Calculations on rhombohedral Al4C3 (R-3m) (at 20 GPa) with DFT-PBEsol yield a C13 of 99.39 GPa, a C33 of 495.9 GPa, a C44 of 112.6 GPa, a Voigt-Reuss-Hill Poisson ratio ν_VRH of 0.271, an isotropic aggregate V_P of 11.19 km/s and a speed of sound (shear waves, polycrystal) of 6.273 km/s.
Calculations on RuO2 (P42/mnm) (+0.5% uniaxial strain along [110]) with GFN1-xTB (tight binding) yield a cell volume per atom of 10.6 Å³ per atom. As measured, unstrained RuO2 (P42/mnm) has a volume of 10.45 Å³/atom (diffraction).
Calculations on rhombohedral C2HfNb (R-3m) with DFT-PBEsol yield a product of resistivity and electron mean free path in the ab plane of 10.97 10⁻¹⁶ Ω m² and a ρ_0λ along c of 9.762 10⁻¹⁶ Ω m².
Calculations on rhombohedral CdSe2Zn (R3m) with DFT-PBEsol yield a cell volume per atom of 25.3 Å³ per atom.
With DFT (r2SCAN), we obtain for L10 GaTi a density of states within about 0.2 eV of the Fermi energy of 0.612 states/eV per atom, a ⟨v_F⟩ of 4.721 10⁵ m/s, an intraband plasma frequency ω_p (isotropic average) of 5.037 eV, a free-carrier plasma energy in the ab plane of 5.312 eV, an intraband plasma energy for polarisation parallel to the c axis of 4.438 eV and a direction-averaged resistivity scaling figure of merit (ρ_0λ) of 9.908 10⁻¹⁶ Ω m².
Calculations on C2Ca-I (I4/mmm) (uniaxial strain ε = +1.5% along [110]) with PET-OMAD-S (machine-learned potential) yield a cell volume per atom of 15.6 Å³ per atom. When unstrained C2Ca (P-1) is measured, the volume is 16.32 Å³/atom (diffraction).
With rigid-ion Morse (force field), we obtain for alpha-AlLiO2 (R-3m) (uniaxial strain ε = -3% along [0001]) a lowest q = 0 optical phonon frequency ν_opt (minus sign if imaginary) of 331.6 1/cm.
With DFT-PBEsol, we obtain for rhombohedral In2Li3 (R-3m) (+4.5% [1-100]/[0001] shear strain) a nearest-neighbor distance averaged over all atoms of 2.807 Å, a shortest Li–X distance (X in the first shell) of 2.771 Å and a longest Li bond length in the first coordination shell of 3.307 Å.
With DFT-PBE, we obtain for rock-salt OSr (Fm-3m) a cell volume per atom of 17.6 Å³ per atom. Measurements on it find a volume of 14.99 Å³/atom (diffraction).
Calculations on wurtzite SeZn with LAK yield a formation energy of -0.91 eV per atom. As measured, SeZn (F-43m) has a formation enthalpy of -163 kJ/mol (298 K).
With DFT-PBEsol, we obtain for AlB2-type B2Ta (P6/mmm) (external pressure of 6 GPa) a change in cell volume of -1.800 %.
With DFT (r2SCAN), we obtain for hexagonal CN2Nb2W (P-6m2) (remark: without LO-TO splitting) a highest-frequency Γ mode without LO–TO splitting of 682 1/cm.
With PBE+D3(BJ), we obtain for GeSSe (P3m1) (remark: without LO-TO splitting) a highest-frequency Γ mode without LO–TO splitting of 347 1/cm.
With MACE-MPA-0 (machine-learned potential), we obtain for rhombohedral AlInP2 (R-3m) a cell volume per atom of 18.6 Å³ per atom.
With DFT-PBEsol, we obtain for hexagonal CaGa2 (P6_3/mmc) a mass density of 4.810 g/cc, a nearest-neighbor distance averaged over all atoms of 2.755 Å, a lattice parameter a of 4.452 Å, a cell parameter along the c axis of 7.220 Å and a mean distance d_avg of the 10 nearest atoms from the Ga site of 2.983 Å. In the lab, CaGa2 (P63/mmc) shows a = 4.471, c = 7.392 Å (Guinier powder XRD).
Calculations on tetragonal C3Ti2Zr (I4/mmm) with DFT-PBEsol yield a cell volume per atom of 11.0 Å³ per atom.
Calculations on tetragonal AlBN2 (P-4m2) (-1% equibiaxial strain in (110)) with DFT-PBEsol yield a cell volume per atom of 8.0 Å³ per atom.
With DFT (r2SCAN), we obtain for hexagonal AlLaO3 (P-6m2) (remark: doubtful: it includes the strain energy of another functional's geometry) a formation energy of -2.86 eV per atom. Experimentally, La2Al2O6 (R-3c) has a formation enthalpy of -3588 kJ/mol (298 K).
With GW (G0W0 from PBE), we obtain for rock-salt CaTe (Fm-3m) (external pressure of 2 GPa) a computed energy gap of 2.57 eV. Measurements on CaTe (Fm-3m) at ambient pressure find an optical gap of 4.1 eV.
Calculations on full-Heusler Ni2SnTi with PET-OMAD-S (machine-learned potential) yield a Voigt–Reuss–Hill shear modulus of 39.71 GPa, a Hill-averaged Young's modulus of 110.0 GPa, a C11 of 180.1 GPa, a C12 of 149.3 GPa, a C44 of 73.26 GPa and a Voigt-Reuss-Hill Poisson ratio ν_VRH of 0.385.
Calculations on TaSbS2 (P-6m2) with DFT (r2SCAN) yield a mass density of 7.295 g/cc, a nearest-neighbor distance averaged over all atoms of 2.544 Å, a lattice parameter a of 3.346 Å, a cell parameter along the c axis of 8.610 Å and a mean distance d_avg of the 2 nearest atoms from the Sb site of 2.766 Å.
Calculations on L12 Al3Lu (Pm-3m) with PET-OMat-S (machine-learned potential) yield a lowest q = 0 optical phonon frequency ν_opt (minus sign if imaginary) of 181.1 1/cm.
With DFT-PBEsol, we obtain for hexagonal MoP (external pressure of 6 GPa) a product of resistivity and electron mean free path in the ab plane of 12.27 10⁻¹⁶ Ω m² and a ρ_0λ along c of 8.855 10⁻¹⁶ Ω m².
Calculations on scheelite-type BaMoO4 (I41/a) (at 6 GPa) with HSE06@PBE yield a computed energy gap of 5.80 eV. Measurements on BaMoO4 (scheelite, I41/a) at ambient pressure find an optical gap of 4.5 eV (powder, ball-milled 5 h at 500 rpm, crystallite size 24 nm, UV-Vis absorption).
Calculations on SnGe4Pb (I-4m2) with PET-OMAD-S (machine-learned potential) yield a formation energy of 0.13 eV per atom.
With PET-MAD-S 1.6 (machine-learned potential), we obtain for rhombohedral Ba2ClCuO2 (R-3m) (uniaxial strain ε = +0.5% along [0001]) a lowest q = 0 optical phonon frequency ν_opt (minus sign if imaginary) of 46.11 1/cm, a mean phonon thermal conductivity κ_ph at a temperature of 300 K of 3.499 W/m·K, a lattice thermal conductivity κ_⊥ (normal to c) at room temperature of 3.951 W/m·K, a κ_ph ∥ c at room temperature of 2.594 W/m·K and an average κ_L at room temperature (isotopically pure) of 3.526 W/m·K.
With DFT-PBEsol, we obtain for SnSiO4 (I-4) a computed minimum direct band gap of 3.503 eV.
With DFT-PBEsol, we obtain for spinel Mg2O4Si (+1.6% equibiaxial strain in (001)) a cell volume per atom of 9.6 Å³ per atom. In the lab, unstrained Mg2O4Si (Fd-3m) shows a volume of 9.36 Å³/atom (diffraction).
With DFT (r2SCAN), we obtain for NiZn3 (P4/mmm) (on the lattice of NiCu3) a ρ_0λ along c of 6.240 10⁻¹⁶ Ω m².
With DFT (r2SCAN), we obtain for rock-salt SSc (Fm-3m) a cell volume per atom of 17.7 Å³ per atom. Experimentally, it has a volume of 17.23 Å³/atom (diffraction).
With PBEsol on HSE06 bands + SOC, we obtain for trigonal AlN2Y (P3m1) (-3% equibiaxial strain in (0001)) an electron mobility averaged over all directions at room temperature of 316.7 cm²/(V s), a directionally averaged electron mobility in the plane of the applied strain at room temperature of 315.2 cm²/(V s), an electron mobility μ_e normal to the strain plane at room temperature of 319.9 cm²/(V s), a directionally averaged hole mobility at room temperature of 33.20 cm²/(V s), an average hole mobility in the strained plane at room temperature of 35.88 cm²/(V s) and a hole mobility perpendicular to the strained plane at room temperature of 27.86 cm²/(V s).
Calculations on rhombohedral GeN2Zn (R-3m) ((0001)-plane biaxial strain: +1%, cell clamped out of plane) with vdW-DF-C09 yield a computed energy gap of 0.66 eV. In the lab, unstrained GeN2Zn (orthorhombic, Pna21) shows a band gap of 3.3 eV.